Simulation summary

- ordered Ta$_{0.5}$Nb$_{0.5}$C (space group R$\bar{3}$m), neutral Ta on the Nb site, supercell size: 32 atoms: DFT (r2SCAN) mean outward shift of the defect site's first shell of neighbours -0.014 Å, largest shift of a host atom 0.014 Å
- pyrite-type magnesium peroxide, Ge at the Mg position, substitution level 1/16: hybrid DFT (HSE06) (remark: doubtful: it includes the strain energy of another functional's geometry) substitution energy 5.5 eV
- FrNbF6 (space group R-3), (11-20) surface, 12.2 Å film: PET-MAD-S 1.6 (machine-learned potential) surface energy 0.1 J/m2
- CsSe$_{3}$ (space group P$\bar{1}$): DFT (r2SCAN) formation energy -0.7 eV/atom
- Zr2Ti2CrN5 (space group I4/mmm): r2SCAN+rVV10 density of states within about 0.4 eV of the Fermi level 0.371 states/eV per atom, spin polarisation near the Fermi level 6.39 %, largest spin moment on one atom 2.734 μB
- V$_{5}$Mo$_{2}$, (100)-cut slab, t$_{film}$ ≈ 9 Å, surface ∥ parent {332}_cubic, outermost V → Ta: DFT-PBEsol mean distance to the nearest neighbour 2.535 Å, height between the outermost atoms 8.127 Å, distance from a replaced site to the nearest atom of the rest of the film 2.541 Å
- Sc3ZnAl2 (space group P4/mmm), (101) surface, 12.5 Å film: DFT (r2SCAN) surface energy 1.7 J/m2
- SrPdAuAsBi (space group P4/nmm): hybrid DFT (HSE06) volume 24 Å³/atom
- Zr2CuZn6, (0001) film, about 11 Å thick (on the ordered crystal's own axes): hybrid DFT (HSE06) work function 4.4 eV
- ordered ScTe$_{0.25}$Se$_{0.75}$ (space group Pmmm), neutral missing Sc atom (site 3 of 3), 32-site supercell, all Δμ = 0 relative to the elemental phases: DFT (r2SCAN) formation energy 0.1 eV
- anatase titanium dioxide, Pd at the Ti position, substitution level 1/10: hybrid DFT (HSE06) calculated widest gap near the Fermi level 3.316 eV, calculated gap between filled and empty levels 3.316 eV [experiment: undoped TiO2 (anatase, I41/amd): band gap = 3.14 eV (powder, single-beam photoacoustic spectroscopy)]
- Ta2ZnBr5Cl (space group Cm): DFT (LDA) (remark: doubtful: it includes the strain energy of another functional's geometry) energy of mixing from Ta2ZnBr6 and Ta2ZnCl6 in the C2/m structure 15.12 meV/atom
- delafossite YCuO$_{2}$ (space group R$\bar{3}$m), (10$\bar{1}$0) face, d$_{slab}$ = 6.1 Å: DFT-PBEsol mean distance to the nearest neighbour 1.863 Å, distance between the film's outermost nuclei 5.699 Å, shortest distance between two atoms 1.736 Å
- Ga$_{2}$SnI$_{6}$ (space group R3), 2D slab, 1L: GLLB-SC hole mass (harmonic mean over directions) 2.259 m_e
- CdZr$_{3}$ (space group Fmmm): DFT-PBEsol volume 21 Å³/atom
- ordered In$_{0.5}$Al$_{0.5}$P$_{0.5}$Sb$_{0.5}$ (space group P3m1), neutral missing In atom, 36-site supercell, all Δμ = 0 relative to the elemental phases: PET-OMat-S (machine-learned potential) formation energy 0.5 eV
- GdCoC$_{2}$ (space group Cc): BEEF-vdW density of states within about 0.4 eV of the Fermi level 0.344 states/eV per atom, spin polarisation near the Fermi level 3.50 %, largest spin moment on one atom 6.744 μB
- ordered PbS$_{0.6}$Te$_{0.4}$ (space group R$\bar{3}$m), (010) face, d$_{slab}$ = 6.5 Å: DFT (LDA) (remark: doubtful: it includes the strain energy of another functional's geometry) surface energy 0.6 J/m2
- Ru$_{6}$CoRhAl$_{8}$ (space group Cmmm): BEEF-vdW volume 13 Å³/atom
- Pd$_{2}$Au$_{2}$AgCu$_{2}$ (space group C2/m), (001) face, d$_{slab}$ = 11.8 Å: optB88-vdW work function 5.1 eV
- MgZrPd (space group P31m), neutral missing Pd atom (6-fold site), 27-site supercell, all Δμ = 0 relative to the elemental phases: hybrid DFT (HSE06) (remark: doubtful: it includes the strain energy of another functional's geometry) formation energy 1.5 eV
- AgSbF4 (space group P4/mmm): DFT-PBEsol shear modulus (Hill average) 24.03 GPa, Young's modulus (Hill average) 65.73 GPa, elastic constant C11 136.2 GPa, elastic constant C12 73.59 GPa, elastic constant C13 56.11 GPa, elastic constant C33 110.7 GPa
- YAg$_{7}$Al$_{5}$ (space group C2), neutral missing Ag atom (next to 5 Ag, 5 Al and 2 Y), 26-site supercell, all Δμ = 0 relative to the elemental phases: DFT (LDA) (remark: doubtful: it includes the strain energy of another functional's geometry) formation energy 1.3 eV
- PtPd$_{3}$Ga$_{4}$ (space group R3), In at the Ga position (next to 6 Ga, 6 Pd and 1 Pt), substitution level 1/16: DFT (r2SCAN) density of states within about 0.4 eV of the Fermi level 0.254 states/eV per atom
- YSc$_{2}$Zn (space group P4mm): DFT-PBEsol density of states within about 0.4 eV of the Fermi level 1.363 states/eV per atom
- Na$_{3}$Ba$_{3}$As$_{2}$Bi (space group P$\bar{6}$2m), (10$\bar{1}$0) face, d$_{slab}$ = 7.1 Å: PET-OMat-S (machine-learned potential) surface energy 0.4 J/m2
- Ge$_{6}$Si$_{5}$C (space group Pm), As at the Si position (site 2 of 5), substitution level 1/10: DFT (r2SCAN) density of states within about 0.4 eV of the Fermi level 0.133 states/eV per atom
- RuNi3Al4 (space group P4/mmm), Pt substituting for Ni (next to 8 Al and 6 Ni), 1 in 12: hybrid DFT (HSE06) substitution energy -0.9 eV
- Ta$_{2}$W$_{3}$ (space group R$\bar{3}$m), (0001) face, d$_{slab}$ = 13.9 Å: EAM (force field) surface energy 3.1 J/m2
- NaLaNiWO$_{6}$ (space group P2$_{1}$/m), Ca at the Na position, substitution level 1/4: DFT (r2SCAN) lattice constant a 5.528 Å, lattice constant b 5.504 Å, lattice constant c 7.830 Å, mean distance from the doped site to its 7 nearest neighbours 2.524 Å, change in volume per atom 0.605 %
- FePt$_{5}$ (space group P$\bar{6}$2m), Mn at the Fe position, substitution level 1/6: DFT (r2SCAN) density of states within about 0.4 eV of the Fermi level 0.901 states/eV per atom, spin polarisation near the Fermi level -13.38 %, net spin moment of the cell 32.76 μB, largest spin moment on one atom 4.158 μB
- Sn4Ge4Se5Te3 (space group Pm), sheet, 2 layers: TPSS (remark: doubtful: the cells may differ in a second way, such as a distortion that only some of them made, so their differences needn't come from the stated change) calculated band gap 0.4 eV